DFT results

Eu4Sn3S2Te5 (Cm) by DFT-PBEsol → net magnetization 2.0 μB/atom
TiZrVTe6 (Cm) by rVV10 → net magnetization 0.2 μB/atom
RuPtCoAl3 (P4mm), +3% biaxial strain in the (001) plane by BLYP → net magnetization 0.1 μB/atom
Pb2MnO3 (P-3m1) by DFT (r2SCAN) → net magnetization 0.7 μB/atom
Zr4Cr2IrRh (P4/mmm) by PBEsol+SOC → net magnetization 0.2 μB/atom
MnPt2Ga (Fm-3m) by OFR2 → net magnetization 1.1 μB/atom
FeRhPd2 (P4/mmm), spins up-up-down by DFT (LDA) → net magnetization 0.3 μB/atom
Zn2CrS4 (Fmm2) by r2SCAN+rVV10 → net magnetization 0.3 μB/atom
ilmenite nickel titanate (R-3) by DFT (r2SCAN) (remark: not the ground state) → net magnetization 0.4 μB/atom; vs lab value: saturation moment per atom 0.446 μB (in a saturating field, 1.5 K, pulsed-field magnetisation)
Ra2LaOsO6 (Fm-3m) by DFT-PBEsol → net magnetization 0.3 μB/atom
Ti3Au2In (P4/mmm), at 4 GPa by DFT (r2SCAN) (remark: doubtful) → net magnetization 0.4 μB/atom
W4Fe (I4/m), on the lattice of Cr4Fe by r2SCAN-L → net magnetization 0.3 μB/atom